Compound	Symmetry	Theory	Remark	Result	experiment
BiO2	C2/c	HSE06+D3	-	computed minimum direct energy gap 2.63 eV; computed SOC-corrected band gap 2.56 eV; crystal density 9.78 g cm⁻³; energy relative to the most stable decomposition products 9 meV per atom	optical gap = 2.0 eV (at an unstated temperature)
Ag2SeO4	Fddd	hybrid DFT (HSE06)	-	computed minimum direct energy gap 2.41 eV	-
Y(NO3)3	P21/c	hybrid DFT (HSE06)	-	computed minimum direct energy gap 5.36 eV	-
CNAS (Ca3Al3NbSi2O14)	-	hybrid DFT (HSE06)	-	computed minimum direct energy gap 5.69 eV	-
RuHg7As16	P1	hybrid DFT (HSE06)	-	computed minimum direct energy gap 0.25 eV	-
NdTm3S6	P21/m	hybrid DFT (HSE06)	4f levels left out	computed minimum direct energy gap 1.79 eV; computed SOC-corrected band gap 1.77 eV	-
Ba2P2S6	P21/c	hybrid DFT (HSE06)	-	computed minimum direct energy gap 4.26 eV; computed SOC-corrected band gap 4.26 eV	band gap = 4.3 eV (powder, 295 K, UV-vis diffuse reflectance)
KCrO2	R-3m	hybrid DFT (HSE06)	-	computed minimum direct energy gap 4.92 eV	-
BiMn2O5	Pbam	hybrid DFT (HSE06)	-	computed minimum direct energy gap 2.83 eV	band gap = 1.2 eV (approximate value)
In7TaSe20	P1	hybrid DFT (HSE06)	-	computed minimum direct energy gap 1.51 eV	-
MgBeTe2	I-42d	HSEsol	-	computed minimum direct energy gap 2.71 eV; crystal density 4.44 g cm⁻³; energy relative to the most stable decomposition products 37 meV per atom	-
Ge2Sb2Se5	P-3m1	hybrid DFT (HSE06)	-	computed minimum direct energy gap 0.46 eV	-
1T-PtS2	-	r2SCAN+rVV10	-	computed minimum direct energy gap 1.03 eV	-
chalcopyrite CuGaS2	I-42d	HSE06+D3	-	computed minimum direct energy gap 2.34 eV; crystal density 4.50 g cm⁻³; energy relative to the most stable decomposition products -100 meV per atom	band gap = 2.43 eV (chalcopyrite, 300 K), density = 4.35 g/cm³ (chalcopyrite)
PuPS4	P-1	hybrid DFT (HSE06)	-	computed minimum direct energy gap 2.73 eV	-
Na2Cu(C3H2O3N3)4·6H2O	P-1	hybrid DFT (HSE06)	-	computed minimum direct energy gap 4.50 eV	-
Ca2CuO2Cl2	I4/mmm	r2SCAN+rVV10	-	computed minimum direct energy gap 1.23 eV	-
CdGa4Sb4Se	R3m	hybrid DFT (HSE06)	-	computed minimum direct energy gap 0.71 eV; computed SOC-corrected band gap 0.48 eV	-
TlAgS	Pnma	DFT (r2SCAN)	-	computed minimum direct energy gap 0.66 eV	-
BiAlSe3	Ama2	hybrid DFT (HSE06)	-	computed minimum direct energy gap 2.52 eV; computed SOC-corrected band gap 1.59 eV	-
half-Heusler ZrCoBi	-	hybrid DFT (HSE06)	-	computed minimum direct energy gap 2.27 eV; computed SOC-corrected band gap 1.25 eV	-
xenotime YPO4	I41/amd	DFT (r2SCAN)	-	computed minimum direct energy gap 6.79 eV	optical gap = 8.55 eV (powder, 7 K, exciton peak in VUV luminescence excitation spectrum)
orthorhombic HgO	-	hybrid DFT (HSE06)	-	computed minimum direct energy gap 2.88 eV; computed SOC-corrected band gap 2.41 eV	band gap = 1.9 eV (montroydite)
In2SeS5	P1	hybrid DFT (HSE06)	-	computed minimum direct energy gap 2.53 eV	-
Ag2InGaSeS3	P1	hybrid DFT (HSE06)	-	computed minimum direct energy gap 1.66 eV	-
CsAsSe3	P21/c	hybrid DFT (HSE06)	-	computed minimum direct energy gap 2.22 eV	-
brownmillerite Sr2In2O5	Ima2	hybrid DFT (HSE06)	-	computed minimum direct energy gap 2.36 eV; computed SOC-corrected band gap 2.35 eV; crystal density 5.75 g cm⁻³; energy relative to the most stable decomposition products 28 meV per atom	-
Ti6Al2O	Fm-3m	hybrid DFT (HSE06)	-	computed minimum direct energy gap 0.32 eV	-
AsSe2	C2	hybrid DFT (HSE06)	-	computed minimum direct energy gap 1.07 eV; computed SOC-corrected band gap 1.01 eV	-
MgGe2O5	Cmcm	DFT (r2SCAN)	-	computed minimum direct energy gap 3.41 eV	-
K2MgMoO2(AsO4)2	P1	hybrid DFT (HSE06)	-	computed minimum direct energy gap 3.94 eV	-
spinel LiAl5O8	-	hybrid DFT (HSE06)	-	computed minimum direct energy gap 7.49 eV; crystal density 3.64 g cm⁻³; energy relative to the most stable decomposition products -22 meV per atom	density = 3.61 g/cm³ (zeta alumina, cubic)